Simulation summary

[r²SCAN+rVV10] Ag8Hg16PdIn7Se32 (P1): total magnetic moment per atom = 0.00 μB per atom
[DFT (r2SCAN)] (10-13)-oriented V₂Ru₃Be surface (P-3m1): E_vac − EF = 4.80 eV
[DFT (r2SCAN)] (11-20)-oriented γ2-Mn₅Al₈ surface, slab: large: F adsorption energy (r2SCAN) = -1.746 eV
[r²SCAN+rVV10] Zn₂GeTe₄ (I-4): ρ = 5.72 g/cm3, E_hull (compound itself excluded from the hull) = 15 meV atom⁻¹, cohesive energy per atom = 2.80 eV per atom
[DFT (r2SCAN)] Zr2B (P-6m2): modulus of rigidity = 68 GPa, elastic modulus = 173 GPa
[hybrid DFT (HSE06)] PdSe2 (C2/c): computed band gap Eg = 0.90 eV [experiment: PdSe2 (Pbca): band gap 0.4 eV (powder, resistivity)]
[a search for surface states (r²SCAN)] Mg₂Ge₃O₈ (C2/m): computed in-gap extent of unoccupied surface states below the bulk CBM = 0.00 eV, computed band gap narrowing due to occupied surface states = 0.12 eV, computed energy range of the band gap covered by surface states = 0.12 eV
[the study of adsorption in HSE06+D4 (starting from r²SCAN's structures)] (10-10)-oriented ThCu₃ surface (P6₃/mmc): H adsorption energy (HSE06+D4) = -0.67 eV
[DFT (r2SCAN)] Cu₄Ag (I4/m): computed band gap Eg = 0.00 eV
[hybrid DFT (HSE06)] Cd6SnO8 (Fm-3m): computed minimum vertical gap between the valence and conduction bands = 1.44 eV
[DFT (r2SCAN)] Sc₆ReO₁₂ (R-3): E_form = -3.40 eV per atom
[DFT (r2SCAN)] Ta₁₁V₄ (P4₂/mnm), Nᵢ defect: binding energy (BE) of one additional N atom = 2.07 eV, volume occupied by a single inserted N atom = 5.4 Å^3, change in total cell magnetisation on addition of one nitrogen atom = 0.00 Bohr magnetons
[r²SCAN+rVV10] (10-12)-oriented YNi₂Ga surface (P6₃/mmc), nonmagnetic calculation: surface formation energy = 1.79 J m-2
[hybrid DFT (HSE06)] xenotime-type ScAsO₄: computed band gap Eg = 6.00 eV
[DFT (r2SCAN)] (221)-oriented Fe₄Ni₅ surface (P4/mmm): surface formation energy = 2.65 J m-2
[RPBE against the same mixture relaxed again] Y5SnTe5 (C2/m), compare: mixture: energy above the competing-phase mixture (RPBE) = -8 meV atom⁻¹
[DFT (r2SCAN)] (021)-oriented Tl₇AgTi₈W₈O₄₀F₈ surface (Cm): surface formation energy = 0.70 J m-2
[DFT (r2SCAN)] SrPt₂In₅ (Immm): total magnetic moment per atom = 0.00 μB per atom
[DFT (r2SCAN)] (110)-oriented β-Mn-type Pd₃Ag₂S surface: surface formation energy = 1.01 J m-2
[DFT (r2SCAN)] LaPd₂Pt₃Si₃ (Cmcm), nonmagnetic calculation: E_form = -0.92 eV per atom
[DFT (PBEsol)] beta-Ta (P4₂/mnm): total magnetic moment per atom = 0.00 μB per atom
[DFT (r2SCAN)] Pt₇RuN₁₆ (R-3): average volume per atom = 9.4 Å³ per atom
[hybrid DFT (HSE06)] luzonite-type Ga₃AlAs₄: average volume per atom = 22.9 Å³ per atom
[r²SCAN+rVV10] LaAsP4 (P21/m): computed band gap Eg = 0.25 eV